First-principles data

Calculations on Ba3 Co1 N2 O1 in #123 with HSE (remark: doubtful) yield a calculated bandgap energy of 1.17 eV.
With r²SCAN+rVV10, we obtain for NaCd2GaSe4 (sodium cadmium gallium selenide) in #82 a calculated bandgap energy of 1.41 eV.
With PBEsol+DMFT, we obtain for V3Mo3Au2 in R32 (on the lattice of V3Mo3Ni2) a calculated bandgap energy of 0.00 eV.
Calculations on Al4 C4 Si1 in #186 (+2.25% strain along the [11-20] axis, no transverse cell relaxation) with LC-ωPBE yield a calculated bandgap energy of 6.55 eV. Experiment gives unstrained Al4 C4 Si1 (hexagonal wurtzite-type Al4 C4 Si1, P63mc) a band gap of 2.5 eV (phase modulated spectroscopic ellipsometry).